DFT results

monoclinic Fe1 La4 Os1 Rh2 Si8 (Cm, #8); DFT (PBEsol); mean atomic volume: 18 Å³/atom
monoclinic N5 O1 Zr6 (C2/m, #12); r2SCAN meta-GGA; mean atomic volume: 12 Å³/atom
tetragonal Fe3 Mn2 Ni3 Pt2 (P4mm, #99); r2SCAN meta-GGA (remark: not the ground state); mean atomic volume: 13 Å³/atom
tetragonal Cu1 Ga3 La1 (I4mm, #107); MACE-MPA-0 (machine-learned potential); mean atomic volume: 20 Å³/atom; vs measured: volume 19.17 Å³/atom (293 K, diffraction)
tetragonal Co4 Ga3 V1 (I4/mmm, #139); DFT (PBEsol); mean atomic volume: 11 Å³/atom
orthorhombic Ba2 Ge1 Mg2 Pb1 (Imma, #74); HSE12; mean atomic volume: 32 Å³/atom
orthorhombic Sn1 Te2 Zn1 (Pmmn, #59); rev-vdW-DF2; mean atomic volume: 31 Å³/atom
In2Se3S2 (Cm); rev-vdW-DF2; mean atomic volume: 26 Å³/atom
orthorhombic As3 Cu4 La4 P1 (Imm2, #44); DFT (PBEsol); mean atomic volume: 20 Å³/atom
triclinic Be4 Bi3 P4 Sb1 Sn4 (P1, #1); DFT (PBEsol); mean atomic volume: 24 Å³/atom
monoclinic Fe1 Sc4 Te1 (C2/c, #15); DFT (PBEsol); mean atomic volume: 21 Å³/atom
monoclinic Co1 Fe6 Ge1 (C2/m, #12); MACE-MPA-0 (machine-learned potential); mean atomic volume: 12 Å³/atom
tetragonal B2 C2 Y1 (I4/mcm, #140); r2SCAN+D3(BJ); mean atomic volume: 10 Å³/atom
tetragonal S4 Sc1 Y4 (I4/m, #87); DFT (PBEsol); mean atomic volume: 21 Å³/atom
hexagonal Co1 In2 Zr6 (P-62m, #189); BEEF-vdW; mean atomic volume: 22 Å³/atom
trigonal Ba1 Ir2 O6 Sr1 (P3m1, #156); rVV10; mean atomic volume: 15 Å³/atom
MoNi3 (Pmmn); DFT (PBEsol); mean atomic volume: 11 Å³/atom; vs measured: volume 11.90 Å³/atom (diffraction)
BaAl2Te4 (P4/nbm); HSE06 hybrid DFT; mean atomic volume: 36 Å³/atom; vs measured: volume 34.77 Å³/atom (diffraction)
triclinic Ni13 V2 (P-1, #2); MEAM (force field); mean atomic volume: 12 Å³/atom
monoclinic Cd1 Mg1 O8 Si2 Zn2 (Pm, #6); r2SCAN meta-GGA; mean atomic volume: 9 Å³/atom
SbPS (P1); r2SCAN+D3(BJ); mean atomic volume: 26 Å³/atom
orthorhombic Ge1 Si2 Sn1 Zr6 (Amm2, #38); N12; mean atomic volume: 19 Å³/atom
Zr4PdPt3Ge4 (Pm); DFT (PBEsol); mean atomic volume: 17 Å³/atom
tetragonal Al1 Sc1 Zr1 (I4mm, #107); r2SCAN meta-GGA; mean atomic volume: 21 Å³/atom